{"compound": "Ga2AlP2Sb", "space_group": "No. 8", "method": "PET-MAD-S 1.6 (machine-learned potential)", "remark": "without LO-TO splitting", "top zone-centre optical mode [cm-1]": 420}
{"compound": "GaAl3N4", "space_group": "No. 156", "method": "GGA-PBEsol", "remark": "without LO-TO splitting", "top zone-centre optical mode [cm-1]": 806}
{"compound": "AlCu", "space_group": "No. 123", "system": "+2% equibiaxial strain in (110)", "method": "GGA-PBEsol", "remark": "without LO-TO splitting", "top zone-centre optical mode [cm-1]": 248}
{"compound": "TiTaC2", "space_group": "No. 123", "method": "r2SCAN meta-GGA", "remark": "without LO-TO splitting", "top zone-centre optical mode [cm-1]": 626}
{"compound": "SnBi2Se4", "space_group": "No. 119", "method": "PET-OMat-S (machine-learned potential)", "remark": "without LO-TO splitting", "top zone-centre optical mode [cm-1]": 135}
{"compound": "WTeO6", "space_group": "No. 99", "method": "PET-OMAD-S (machine-learned potential)", "remark": "without LO-TO splitting", "top zone-centre optical mode [cm-1]": 946}
{"compound": "Si2GeSn", "space_group": "No. 115", "system": "+1% equibiaxial strain in (001)", "method": "GFN1-xTB (tight binding)", "remark": "without LO-TO splitting", "top zone-centre optical mode [cm-1]": 342}
{"compound": "tetragonal BaTiO3", "space_group": "P4mm", "system": "+1.5% biaxial strain in the (100) plane", "method": "SevenNet-0 (machine-learned potential)", "remark": "without LO-TO splitting", "top zone-centre optical mode [cm-1]": 623, "experimental value": "unstrained BaTiO3 (P4mm): highest zone-centre phonon = 515 cm⁻¹ (single crystal, Raman)"}
{"compound": "Ga3Al3As5Sb", "space_group": "No. 156", "system": "-1% equibiaxial strain in (0001)", "method": "GFN1-xTB (tight binding)", "remark": "without LO-TO splitting", "top zone-centre optical mode [cm-1]": 354}
{"compound": "YGaN2", "space_group": "No. 164", "method": "GGA-PBEsol", "remark": "without LO-TO splitting", "top zone-centre optical mode [cm-1]": 618}
{"compound": "MoMnHgAl9", "space_group": "No. 187", "method": "MACE-MPA-0 (machine-learned potential)", "remark": "without LO-TO splitting", "top zone-centre optical mode [cm-1]": 306}
{"compound": "SbVC2", "system": "sheet, -1.2% biaxial strain in its plane", "method": "PET-MAD-S 1.6 (machine-learned potential)", "remark": "without LO-TO splitting", "top zone-centre optical mode [cm-1]": 740}